r²SCAN gives LaTiBO5 [P2_1/c, monoclinic] (NSP calculation) a mass density of 4.83 g cm⁻³ and an E_coh of 6.91 eV atom⁻¹.
When K2TeCl6 (Fm-3m) is measured, the volume is 28.96 Å³/atom (diffraction). r2SCAN+rVV10 predicts that cubic K2TeCl6 [Fm-3m] has a mean atomic volume of 28.1 Å3/atom.
r²SCAN gives Li2HfN2 [P-3m1, trigonal] (remark: without LO-TO splitting) a top zone-centre optical mode of 657 cm-1.
a learned potential, at 300 K with vibrations, on a structure that the potential relaxed and DFT didn't gives LiVPO4 [P4122] a V(300 K) from an ML potential including phonons of 9.29 Å3/atom.